DFT results

crystal & symmetry & functional & cell volume per atom [Å3/atom] & measured \\
\hline
Zn$_{2}$BN$_{2}$Cl & C2/c & PET-MAD-S 1.6 (machine-learned potential) & 13.9 & - \\
LaSrAsS & R3m & r2SCAN+SOC & 29.1 & - \\
YSeF & P4/nmm & DFT (PBEsol) & 20.6 & YSeF (Pnma): volume 21.28 Å³/atom (diffraction) \\
VZr$_{2}$HfN$_{4}$ & Pmmm & DFT (r2SCAN) & 11.4 & - \\